beta-barium fluorozirconate; HSE06; lattice constant a: 7.670 Å; lattice constant b: 11.38 Å; lattice constant c: 5.552 Å; density: 4.694 g/cm³; mean distance to the nearest neighbour: 2.155 Å [experimental value: a = 7.681, b = 11.357, c = 5.511 Å (293 K, diffraction, on the paper's own axes)]